[r²SCAN] cubic lithium bismuthide: cell volume per atom = 18.6 A^3/atom
[HSEsol] hafnium indium carbide (space group R3m): cell volume per atom = 17.2 A^3/atom
[MACE-MPA-0 (machine-learned potential)] TiTaRuAl3 (space group Amm2): cell volume per atom = 15.5 A^3/atom
[MACE-MPA-0 (machine-learned potential)] SrCa4O5 (space group C2/m), under biaxial strain of -1.6% in the (001) plane: cell volume per atom = 14.5 A^3/atom
[GGA-PBEsol] HfZrWC2 (space group R3m): cell volume per atom = 13.4 A^3/atom
[MACE-MPA-0 (machine-learned potential)] Sr2PdH4 (space group I4/mmm): cell volume per atom = 15.3 A^3/atom
[HSE] TaNb2Si2 (space group P4/mbm): cell volume per atom = 15.6 A^3/atom
[GGA-PBEsol] anti-CdI2-type dititanium oxide: cell volume per atom = 11.9 A^3/atom
[r²SCAN] magnesium acetylide (space group P42/mnm), under biaxial strain of +1% in the (001) plane: cell volume per atom = 12.9 A^3/atom
[mBEEF] AlTiZnGa (space group Pmmm): cell volume per atom = 14.9 A^3/atom
[TM] Ti2RhPdGa2 (space group P-6m2): cell volume per atom = 14.7 A^3/atom
[GGA-PBEsol] titanium orthosilicate (space group P63mc): cell volume per atom = 20.5 A^3/atom
[HSE06+D3(BJ)] Hf3TaSe6Te2 (space group P2/m): cell volume per atom = 23.8 A^3/atom
[r²SCAN] CaPdAg4 (space group F-43m), under biaxial strain of +0.5% in the (111) plane: cell volume per atom = 19.3 A^3/atom
[HISS] AgCuCdSnSeS3 (space group P1), under biaxial strain of +3% in the (010) plane: cell volume per atom = 24.1 A^3/atom
[DFT-LDA] TiMnSb (space group P4/nmm): cell volume per atom = 16.3 A^3/atom
[GGA-PBEsol] Al3BP3As (space group Pmm2): cell volume per atom = 18.5 A^3/atom
[DFT-LDA] PbZn3TeS3 (space group Pm): cell volume per atom = 22.7 A^3/atom
[EAM (force field)] TiCu4 (space group I4/m): cell volume per atom = 12.9 A^3/atom
[r²SCAN] PdAl2Se4 (space group P-42m): cell volume per atom = 24.3 A^3/atom
[GGA-PBEsol] A15 Zr3Sn: cell volume per atom = 21.5 A^3/atom; vs experiment: volume 22.31 Å³/atom (diffraction)
[mBEEF] Rh2In2Sn (space group P-3m1), under biaxial strain of -3% in the (0001) plane: cell volume per atom = 18.3 A^3/atom
[MACE-MPA-0 (machine-learned potential)] Hf2NbIn (space group Cmmm): cell volume per atom = 21.1 A^3/atom
[PBE0-1/3] In5P2Sb3 (space group R3m): cell volume per atom = 30.7 A^3/atom
[r²SCAN] Mg2CdZnO4 (space group P-4m2), under biaxial strain of +1% in the (001) plane: cell volume per atom = 12.9 A^3/atom
[rVV10] Hf2ZrSSe5 (space group Cm): cell volume per atom = 25.4 A^3/atom
[MACE-MPA-0 (machine-learned potential)] HfMg5 (space group P2/m): cell volume per atom = 22.3 A^3/atom
[DFT-LDA] Zr4SbC2As (space group P-6m2): cell volume per atom = 16.4 A^3/atom
[SevenNet-0 (machine-learned potential)] Mg2Cd2HgSe5 (space group Imm2): cell volume per atom = 28.9 A^3/atom
[PET-OMAD-S (machine-learned potential)] CaSnPbTe3 (space group Imm2): cell volume per atom = 32.2 A^3/atom
[r²SCAN] La2Co4Sb3As (space group Amm2): cell volume per atom = 19.7 A^3/atom
[vdW-DF3-opt2] SiGe4C (space group P3m1), at 1.5 GPa: cell volume per atom = 18.6 A^3/atom